Simulation summary

We ran r2SCAN meta-GGA on LaSeS (space group P21/c) and found that its decomposition energy (negative if stable) is -13 meV atom⁻¹.

When the (10-11) S1 Te4 surface (space group No. 154) is calculated with r2SCAN+rVV10, the specific surface energy is 0.30 J/m^2.

When Li2BeSi5 (space group P212121) is calculated with r2SCAN meta-GGA, the cell volume per atom is 16.5 Å3/atom.

When the yttrium bismuth telluride Y4BiTe3 (space group No. 221) (wavelength: 633, thickness: 10) is calculated with DFT (PBEsol), the lowest principal plasma energy is 4.83 eV, the second-largest principal plasma energy ħω_p as a fraction of the largest is 1, the R at 633 nm is 25 %, the Q_LSP (−ε′/ε″) at 633 nm is 0.00, the CIELAB lightness is 60 and the colour coordinate a* is -3.

When Cd1 Pb1 S4 Si1 (space group No. 43) is calculated with r2SCAN+rVV10, the cell volume per atom is 23.6 Å3/atom.

We ran Boltzmann equation in r2SCAN on scheelite-type PWO (space group No. 88) and found that its off-diagonal share of κ_lat at 300 K with the r2SCAN meta-GGA is 22 %, its κL anisotropy (max/min) at 300 K from the r²SCAN phonon BTE is 1.07, its lowest principal lattice thermal conductivity at 300 K from the phonon Boltzmann equation with r2SCAN force constants is 1.39 W/m·K, its mean relative phonon linewidth at 300 K (r2SCAN) is 4.1 % and its r2SCAN BTE lattice thermal conductivity at 300 K, averaged over x, y and z is 1.45 W/m·K.

When HgZnO2 (space group I-4m2) is calculated with r2SCAN+rVV10, the calculated Eg (direct) is 1.70 eV.

We ran r2SCAN+rVV10 on Cu3 In6 Se13 Sn1 Tl1 (space group No. 146) and found that its calculated electronic band gap is 0.61 eV.

We ran DD-RSH-CAM with spin-orbit coupling on sodium iodate (space group No. 62) and found that its calculated electronic band gap is 6.85 eV.

We ran r2SCAN meta-GGA on the magnesium titanium nitride MgTi3N (space group No. 221) and found that its density is 4.14 g/cc, its decomposition energy (negative if stable) is 97 meV atom⁻¹, its cohesion energy is 4.89 eV per atom and its Fermi-level density of states is 0.59 per eV per atom.

When the lithium magnesium hafnium nitride Li3MgHf12N16 (space group No. 12) is calculated with r2SCAN meta-GGA, the elastic shear modulus is 186 GPa and the tensile modulus is 447 GPa.

When the tin germanide Sn3Ge (space group No. 31) (temperature: 300, bands: hse06, doping: 20) is calculated with Boltzmann transport with scattering in proportion to the density of states (r2SCAN's bands fitted to HSE06's, with spin-orbit coupling), the Seebeck coefficient at 300 K and an electron concentration of 10²⁰ cm⁻³ with a scattering rate proportional to the density of states is -38 μV/K and the Seebeck coefficient at 300 K and a hole concentration of 10²⁰ cm⁻³ (scattering rate proportional to the DOS) is 18 μV/K.

We ran r2SCAN meta-GGA on anatase hafnia and found that its E_f is -3.77 eV per atom. When HfO2 (monoclinic, P21/c) is measured, the formation enthalpy is -1113 kJ/mol (298 K).

We ran r2SCAN meta-GGA on the (110) surface plane of lanthanum indium oxide La3InO6 (space group No. 36) and found that its ionisation energy is 5.15 eV.

When silver nitrate (space group No. 19) is calculated with HSE06+D3, the calculated electronic band gap is 4.20 eV.

We ran DFT (PBEsol) on the technetium ruthenium boride TcRu5B12 (space group No. 189) and found that its density is 7.72 g/cc, its decomposition energy (negative if stable) is -1 meV atom⁻¹ and its Fermi-level density of states is 0.29 per eV per atom.

We ran r2SCAN+U on the (10-10) tungsten(VI) oxide surface (space group No. 173) and found that its specific surface energy is 0.65 J/m^2.

When Y3PN4 (space group R3m) is calculated with r2SCAN meta-GGA, the net spin moment is 0.00 Bohr magnetons per atom.

We ran r2SCAN meta-GGA on Ge24 Se5 (space group No. 44) and found that its E_f is -0.05 eV per atom.

When the zinc tungsten oxide Zn2W3O8 (space group No. 186) is calculated with r2SCAN+U, the E_f is -1.88 eV per atom.

We ran r2SCAN+U on FeTiO3 (space group P-1) and found that its cell volume per atom is 10.6 Å3/atom. As measured, FeTiO3 (R-3) has a volume of 10.53 Å³/atom (diffraction).

We ran HSE06 hybrid DFT on lead molybdate (space group No. 141) and found that its calculated Eg (direct) is 4.20 eV, its density is 5.88 g/cc and its decomposition energy (negative if stable) is 16 meV atom⁻¹. Experimentally, PbMoO4 (wulfenite, I41/a) has a density of 6.8 g/cm³ (specific gravity).

When nitrosonium hexafluorophosphate (space group No. 1) (element: O, hole: whole) is calculated with r2SCAN, with a whole hole, the O K-edge energy at the first inflection point (full core hole) is 535.1 eV, the position of the lowest-energy peak in the oxygen K-edge X-ray absorption spectrum calculated with a full 1s core hole is 535.4 eV, the X-ray absorption cross section at the first maximum of the oxygen K edge in the full-core-hole approximation is 7.618 Mb and the position of the most intense feature in the oxygen K-edge spectrum calculated with a full 1s hole is 535.4 eV.

We ran r2SCAN+rVV10 on the sodium scandium sulfide NaSc3S4 (space group No. 166) and found that its calculated electronic band gap is 0.00 eV.

When the copper molybdenum oxide CuMo2O7 (space group No. 5) is calculated with r2SCAN meta-GGA, the density is 4.57 g/cc, the decomposition energy (negative if stable) is 50 meV atom⁻¹ and the cohesion energy is 5.27 eV per atom.

We ran r2SCAN+rVV10 on Mo1 N1 O4 P1 (space group No. 85) and found that its B0 is 57 GPa.

We ran r2SCAN meta-GGA on Bi1 Ca1 Li3 Pt2 Sn1 (space group No. 115) and found that its net spin moment is 0.00 Bohr magnetons per atom.

We ran HSE06 hybrid DFT on Ge1 Pb1 Se1 Te1 (space group No. 160) and found that its calculated Eg (direct) is 0.96 eV.

When the nickel titanium oxide NiTi2O5 (space group No. 63) is calculated with r2SCAN+U (remark: without scattering by spins), the r2SCAN+U phonon thermal conductivity in the a direction at 300 K from Boltzmann transport theory is 9.38 W/m·K, the b-axis κL at 300 K from the phonon BTE with r2SCAN+U is 8.64 W/m·K, the r²SCAN+U Boltzmann transport lattice thermal conductivity κ_lat along [001] at 300 K is 8.69 W/m·K, the largest eigenvalue of κ_lat (r2SCAN+U, phonon BTE, T = 300 K) is 9.38 W/m·K and the directionally averaged isotopically pure lattice thermal conductivity κ_lat at 300 K from the Boltzmann transport equation with r²SCAN+U is 8.94 W/m·K.

We ran r2SCAN meta-GGA on the scandium zirconium nitride ScZr4N5 (space group No. 87) and found that its E_f is -2.01 eV per atom.

When the (100) Al1 As4 Cd1 Ga1 Si1 surface (space group No. 82) is calculated with r2SCAN meta-GGA, the specific surface energy is 0.72 J/m^2.

When CuPdPt2O7 (space group Cmmm) is calculated with r2SCAN+U, the cell volume per atom is 12.2 Å3/atom.